DFT results

Compound, Space group, System, Functional, Atomic volume [Å³ per atom], experiment
Rh5IrWTa, Amm2, -, r2SCAN, 14.3, -
HgNa4P2, R-3m, uniaxial strain ∥ [0001]: -1.5%, r2SCAN, 25.7, unstrained HgNa4P2 (R-3m): volume 26.32 Å³/atom (diffraction)